Simulation summary

Within revPBE, P substituting for B in alpha-WB (I41/amd) (25% P) is found to have an electronic density of states near the Fermi level (within about 0.4 eV) of 0.438 states/eV per atom.
A nanosheet of tetradymite-type Bi2SeTe2 (N = 3 layers) was studied in RPBE+D3(BJ), where its ionization energy equals 5.10 eV.
the rock salt HfN(001) surface (Fm-3m) (slab thickness = 6.8 Å) was studied in DFT-PBE (remark: doubtful: it includes the strain energy of another functional's geometry), where its specific surface energy equals 1.37 J/m2.
Within PBE+D3(BJ), hexagonal MoSeTe (P63mc) is found to have a bulk modulus K of 54 GPa.
Within DFT-PBEsol, the orthorhombic N3Sc2Y(010) surface (Immm) (slab thickness = 6.9 Å) is found to have a ⟨d_NN⟩ of 2.238 Å, a z_max − z_min of the slab's atomic positions of 4.625 Å and a separation of the closest pair of atoms of 2.205 Å.
Experiment gives bulk GaP0.4As0.6 (alloy, F-43m) a band gap of 1.91 eV (300 K). the rhombohedral ordered GaP0.4As0.6(11-20) surface (R3m) (slab thickness = 8.0 Å) was studied in PBE+D3, where its calculated direct gap E_g,dir equals 1.605 eV.
Within PET-OMat-S (machine-learned potential), gallium at the zinc position (site 5 of 5) in rhombohedral Mg2O7Zn5 (R3m) (1/15 substitution) is found to have a ΔE_sub of 0.03 eV.
Within PBE+D3, a nanosheet of monoclinic ordered Mg0.5Zn0.5Br2 (P2/m) (N = 2 layers) is found to have an ionization energy of 7.10 eV.
Within PBE+D3(BJ), a nanosheet of monoclinic BrHgP (Cm) (N = 5 layers) (remark: doubtful) is found to have a work function of 3.37 eV.
Within DFT-PBE, InAlO3 (P63/mmc) is found to have a calculated direct gap E_g,dir of 2.704 eV.
Within MACE-MPA-0+D3(BJ) (machine-learned potential), rhombohedral ordered InAl0.5Ga0.5O3 (R3) is found to have a cell volume per atom of 11.0 Å3/atom.
Within DFT-r2SCAN, the orthorhombic O6Pb2TaY(010) surface (Amm2) (slab thickness = 9.3 Å) is found to have an ionization energy of 6.31 eV.
the trigonal GeSb2Te4(10-11) surface (slab thickness = 7.5 Å) was studied in DFT-PBE, where its ⟨d_NN⟩ equals 2.841 Å, its z_max − z_min of the slab's atomic positions equals 8.216 Å and its separation of the closest pair of atoms equals 2.742 Å.
Within DFT (LDA), monoclinic ordered Sc0.6In0.4N (C2/m) is found to have a calculated widest gap in the density of states around E_F of 1.305 eV and a calculated HOMO-LUMO energy gap ΔE_HL of 1.305 eV.
monoclinic AlIn5P6 (Pm) was studied in DFT-PBE, where its calculated widest gap in the density of states around E_F equals 0.747 eV and its calculated HOMO-LUMO energy gap ΔE_HL equals 0.747 eV.
A neutral lithium vacancy in rhombohedral LiNO3 (R-3c) (simulation box of 30 atoms) was studied in DFT-r2SCAN, where its average nearest-neighbor outward relaxation at the defect site equals 0.092 Å and its max. displacement of host atoms equals 0.127 Å.
Within DFT-PBE, the (10-10) surface of CdMgO2 (R-3m) (5.4 Å film) is found to have an electron affinity χ of 3.84 eV.
the monoclinic CuNi(001) surface (C2/m) (slab thickness = 4.2 Å) was studied in r2SCAN+rVV10 (remark: doubtful: it includes the strain energy of another functional's geometry), where its specific surface energy equals 2.35 J/m2.
Within DFT-r2SCAN, a neutral Mo vacancy (site 2 of 2) in MoSiC2 (P3m1) (32-atom cell, from the pure elements) is found to have an energy of formation of 3.36 eV.
As measured, Ti (P63/mmc) has a mean surface energy of 1.7 J/m². Within MEAM (force field), the hcp Ti(0001) surface (slab thickness = 11.3 Å) is found to have a specific surface energy of 2.14 J/m2.
Within LAK, the tetragonal GeTeZr(100) surface (P4/nmm) (slab thickness = 15.5 Å) (remark: doubtful: it includes the strain energy of another functional's geometry) is found to have a specific surface energy of 1.03 J/m2.
Within DFT-PBE, Ir2GeSi (Pmm2) is found to have an a-axis lattice constant of 2.920 Å, a b of 3.802 Å, a unit-cell edge length c of 5.228 Å, a ρ of 13.88 g/cm^3, a ⟨d_NN⟩ of 2.506 Å and an average distance between Ir and its 10 nearest neighbours of 2.731 Å.
A nanosheet of monoclinic SbSe4V (P2/m) (N = 2 layers) was studied in PBE+D3(BJ), where its ⟨d_NN⟩ equals 2.517 Å, its vertical height h between the lowest and highest atoms equals 8.817 Å and its mean interlayer d-spacing equals 5.690 Å.
the rhombohedral HfSn(11-20) surface (R-3m) (slab thickness = 6.4 Å) was studied in DFT-PBEsol, where its electronic density of states near the Fermi level (within about 0.2 eV) equals 1.215 states/eV per atom.
the cubic Cl6Tl2W(111) surface (Fm-3m) (slab thickness = 11.6 Å) was studied in PET-OMAD-S (machine-learned potential), where its specific surface energy equals 0.07 J/m2.
Experiment gives Y2O3 (Ia-3) a band gap of 5.5 eV. Within SCAN, Y2O3 (P-421c) is found to have a calculated energy band gap of 3.82 eV.
Nitrogen at the oxygen position (next to 1 Zr) in tetragonal ordered PbZr0.5Ti0.5O3 (P4mm) (1/18 substitution) was studied in DFT-PBEsol (remark: doubtful: the moment doesn't fit the electron count, so bands are partly filled on this k-mesh), where its calculated widest gap in the density of states around E_F equals 1.876 eV and its calculated HOMO-LUMO energy gap ΔE_HL equals 0.000 eV.
A neutral selenium vacancy (site 2 of 7) in trigonal ordered WS0.25Se1.75 (P3m1) (vs. pure elements, 36 atoms/cell) was studied in PBE+D3(BJ), where its energy of formation equals 3.09 eV.
orthorhombic CoGeNiSi (Pmc21) was studied in DFT-PBEsol (remark: without LO-TO splitting), where its maximum zone-center phonon frequency (no LO-TO splitting) equals 402 cm⁻¹.
Experiment gives NNb (δ, cubic, Fm-3m) a band gap of 0 eV (a metal, no gap). Within HSE06@PBE, tetragonal NNb (I41md) is found to have a calculated energy band gap of 0.85 eV.
the monoclinic Cu3InO2(100) surface (P2) (slab thickness = 13.7 Å) was studied in DFT-PBE, where its ⟨d_NN⟩ equals 1.926 Å, its z_max − z_min of the slab's atomic positions equals 12.06 Å and its separation of the closest pair of atoms equals 1.817 Å.
Within DFT-PBE, the rhombohedral Al4C3(10-11) surface (slab thickness = 8.7 Å) is found to have a ⟨d_NN⟩ of 1.957 Å, a z_max − z_min of the slab's atomic positions of 6.995 Å and a separation of the closest pair of atoms of 1.889 Å.